According to r²SCAN+rVV10, Ca3SnTe4 in P4/mmm has a magnetic moment of 0.00 μB/atom.

Measurements on YAl2 (Fd-3m) find a band gap of 0 eV (a metal, no gap). According to r2SCAN meta-GGA, YAl2 in I41/amd has a calculated band gap of 0.00 eV.

According to HSE06 hybrid DFT, monoclinic Bi3SbS6 in P2_1/m has a calculated band gap of 2.02 eV.

Experiment gives Dy (P63/mmc) a volume of 31.52 Å³/atom (diffraction). At the r2SCAN meta-GGA level, hcp Dy in P63/mmc (no spin) shows a volume of 32.0 Å³/atom.

According to DFT (PBEsol), La3AuSi3 in Imm2 has a density of 6.91 g/cm³, an energy above competing phases of 37 meV/atom and a states at Fermi level of 0.89 per eV per atom.

According to HSE06 hybrid DFT, orthorhombic Cs2Zn3S4 in Ibam has a calculated band gap of 4.09 eV.

According to r²SCAN+U, the (0001) face of rhombohedral Ho3CrO6 in R-3 has a surface energy of 1.53 J/m2.

In the lab, Ti2O (P-3m1) shows a density of 5 g/cm³ (hexagonal, X-ray density). According to r2SCAN meta-GGA, anti-CdI2-type Ti2O in P-3m1 has a density of 5.11 g/cm³, a cohesive energy of 6.05 eV/atom and a states at Fermi level of 0.31 per eV per atom.

At the r2SCAN meta-GGA level, monoclinic Hf4InN in P2/m shows a shear modulus of 64 GPa and a Young's modulus of 167 GPa.

At the r²SCAN+rVV10 level, La2C2Te in C2/c shows a volume of 23.7 Å³/atom.

At the r²SCAN, quasi-harmonic to first order level, trigonal FeGaTeO6 in P-31c shows a mean linear thermal expansion at 300 K by r2SCAN of 7.5 10⁻⁶/K, a mean linear thermal expansion from 300 to 1000 K by r2SCAN of 9.0 10⁻⁶/K, a mean Grüneisen parameter at 300 K by r2SCAN of 1.39 and a thermal pressure coefficient at 300 K by r2SCAN of 3.98 MPa/K.

At the r2SCAN meta-GGA level, hexagonal Zn2Co3O8 in P6_3mc shows a shear modulus of 69 GPa and a Young's modulus of 184 GPa.

At the a search for hops corrected in HSE06 (with a learned potential, which alone relaxed some or all structures) level, trigonal Ti2SnO6 in P-31m (remark: here with no correction for the supercell's size) shows a migration barrier for interstitial Cu along the easiest path, by HSE06 of 0.941 eV.

At the r²SCAN+rVV10 level, Rb4Zn3F10 in I4/mmm shows a shear modulus of 28 GPa and a Young's modulus of 73 GPa.

According to r2SCAN meta-GGA, orthorhombic HoNiSi in Pnma has a volume of 16.6 Å³/atom.

At the r2SCAN meta-GGA level, rhombohedral CaGa2Sb2O7 in R32 shows a volume of 15.9 Å³/atom.

According to r2SCAN meta-GGA, triclinic Mg3Al4Mo(HPO4)4(PO4)4·8H2O in P1 has a shear modulus of 30 GPa and a Young's modulus of 72 GPa.

According to r2SCAN meta-GGA, the (110) face of tetragonal HfVSi in P4/nmm has a work function of 3.97 eV.

In experiments on Bi2Fe4O9 (Pbam), the smallest direct gap is 2.8 eV (film, optical). At the HSE06 hybrid DFT level, mullite-type Bi2Fe4O9 shows a calculated least direct gap of 3.60 eV.

According to HSE06 hybrid DFT, triclinic AsSeS5 in P1 has a calculated band gap of 2.86 eV.

At the r2SCAN meta-GGA level, monoclinic In3Se2S2 in C2/m shows a mean surface energy of the equilibrium shape of 0.24 J/m², a share of the equilibrium shape on its main form of face of 40 %, a flatness of the equilibrium shape of 1.51, an elongation of the equilibrium shape of 1.13, a sphericity of the equilibrium shape of 0.84 and a formation energy of a 5 nm particle of -0.626 eV per atom.

According to r2SCAN meta-GGA, monoclinic Li2Cd2O3 in C2/m has a formation energy of -1.51 eV/atom.

According to r²SCAN+rVV10, orthorhombic Ba4In6O13 in Iba2 has a bulk modulus of 119 GPa.

According to r2SCAN meta-GGA, 211 MAX phase Ta2AlC has a formation energy of -0.59 eV/atom.